Simulation summary

- indium gallium phosphide (InGa2P3) [Imm2, no. 44]: HSE06 computed band gap 2.1 eV
- Mg-Zr-In compound Mg2ZrIn [P4/mmm, no. 123]: PET-OMat-S (machine-learned potential) elastic constant C44 53.98 GPa, Poisson's ratio (Hill average) 0.210, longitudinal speed of sound in a polycrystal 4.967 km/s, transverse speed of sound in a polycrystal 3.009 km/s, elastic Debye temperature 355.4 K
- monoclinic wolframite-type copper tungstate, +3% equibiaxial strain in (010): PET-OMat-S (machine-learned potential) (remark: not the ground state) volume 12 Å³/atom [lab value: unstrained CuWO4 (P-1): volume 11.10 Å³/atom (diffraction)]
- Au2Cs2HgTe4Zn [C222, no. 21]: r²SCAN electron effective mass 0.34 m_e